Computed values

[DFT-r2SCAN] cubic perovskite PbSnO3 [Pm-3m]: computed bandgap energy = 2.27 eV; vs measured: PbSnO3 (Fd-3m): band gap = 2.8 eV (powder, UV-vis diffuse reflectance)
[DFT-PBE] cubic MgSr [Pm-3m], under 4 GPa: density of states within about 0.2 eV of the Fermi energy = 0.778 states/eV per atom, average electron speed at the Fermi level = 4.791 10⁵ m/s
[PET-OMat-S+D3(BJ) (machine-learned potential)] Ga2TeSe [P-6m2] (remark: without LO-TO splitting): highest Γ-point phonon frequency = 287 1/cm
[DFT-PBE] trigonal MoN2Ti [P-3m1]: lowest Γ-point phonon frequency excluding acoustic modes (imaginary reported as negative) = 222.3 1/cm
[PBE+U] rhombohedral F3Fe3O4P [R3]: computed E_CBM − E_VBM over the mesh k-points only (may exceed the true E_g, taken as 0 if below 0.1 eV) = 3.37 eV
[DFT-HSE06] VReS4, sheet: computed bandgap energy = 1.65 eV
[PET-OMat-S (machine-learned potential)] Sr2NiCoO6 [P4/mmm]: V/N = 11.7 Å³ per atom
[DFT-PBEsol] LiAlTaP3 [Ama2], +4.5% shear strain between [001] and [010]: computed bandgap energy = 0.00 eV
[GW (G₀W₀@PBE)] GaAlO3 [R3m]: computed bandgap energy = 3.86 eV; vs measured: GaAlO3 (alloy, R-3c): band gap = 6.45 eV (film, XPS energy-loss onset)
[DFT-r2SCAN] trigonal AlGaP2 [P3m1]: V/N = 20.4 Å³ per atom
[DFT (LDA)] Pb2ZrTiO6 [Pmm2]: lowest Γ-point phonon frequency excluding acoustic modes (imaginary reported as negative) = 13.03 1/cm
[optB88-vdW] SrPbTi2O6 [P4/mmm], on the lattice of SrPbSn2O6 (remark: doubtful): hole conductivity effective mass (directional harmonic mean) = 1.614 mₑ
[GFN1-xTB (tight binding)] SiC [P63/mmc]: V/N = 15.5 Å³ per atom; vs measured: SiC (R3m): volume = 10.34 Å³/atom (diffraction)
[DFT-PBEsol] S3Se4Sn4Te, free-standing 2D crystal, at the lattice parameters of Zr4Se4TeS3: nearest-neighbor distance averaged over all atoms = 2.640 Å, out-of-plane distance between the outermost atoms = 3.508 Å, avg. NN distance at the Sn site (6 neighbors) = 2.671 Å
[DFT-PBE] tetragonal Al2C2Fe3Mo3 [P-4m2], under 4 GPa: net magnetization = 0.49 μB/atom
[GFN1-xTB (tight binding)] CuAu-ordered GaAlAs2 [P-4m2], +1% uniaxial strain along [001]: V/N = 22.9 Å³ per atom
[PBE+D3(BJ)] rhombohedral Bi2Te3 [R-3m]: computed bandgap energy = 0.26 eV; vs measured: band gap = 0.13 eV (298 K)
[DFT-PBEsol] trigonal MgO4Zn3 [P3m1], -2.4% (0001) biaxial strain: strain component in the direction normal to (0001) = 2.414 %
[DFT-PBEsol] tetragonal AsCr2 [P4/nmm], under biaxial strain of +2% in the (001) plane, other dimensions fixed (remark: doubtful): net magnetization = 0.00 μB/atom
[SevenNet-l3i5 (machine-learned potential)] Cu3Zn [Pm-3m]: V/N = 12.3 Å³ per atom
[MACE-MPA-0 (machine-learned potential)] Pb4Sn3Se7 [R-3m], -1% biaxial strain in the (0001) plane: V/N = 28.9 Å³ per atom
[r2SCAN+rVV10] Hf2SSe2Te [P3m1], at 2 GPa: computed bandgap energy = 0.00 eV
[DFT-PBE] tetragonal N2NbTa [I4_1/amd]: density of states within about 0.2 eV of the Fermi energy = 0.424 states/eV per atom
[PBEsol+U] tetragonal CaHfO6PbTi [P-42c] (remark: doubtful): hole conductivity effective mass (directional harmonic mean) = 1.177 mₑ
[DFT-HSE06] MoO2, free-standing 2D crystal: electron affinity (EA) = 5.69 eV
[DFT-r2SCAN] PbSiC2 [P-4m2]: ΔH_f = 0.66 eV atom⁻¹
[DFT-PBEsol] cubic GdLaPd4 [F-43m], -2% (001) biaxial strain: largest local magnetic moment (spin contribution) = 6.765 Bohr magnetons, strain energy = 7.113 meV/atom, average of the two in-plane principal stresses (tension taken as positive) = -3.148 GPa
[PBE+D3(BJ)] Zn2InAl3O8 [Cm], -3% biaxial strain in the (100) plane: average electron effective mass = 0.30 mₑ
[GFN1-xTB (tight binding)] MoS4Ti, free-standing 2D crystal: density of states within about 0.2 eV of the Fermi energy = 0.616 states/eV per atom
[PBE0@PBE] GaBiO4 [P3121]: computed bandgap energy = 3.10 eV
[DFT-PBE] goethite (HFeO2) [Pnma], +1% uniaxial strain along [100]: average electron effective mass = 2.52 mₑ
[PBE+U] Mn2Sb2O7 [Fd-3m]: ΔH_f = -1.95 eV atom⁻¹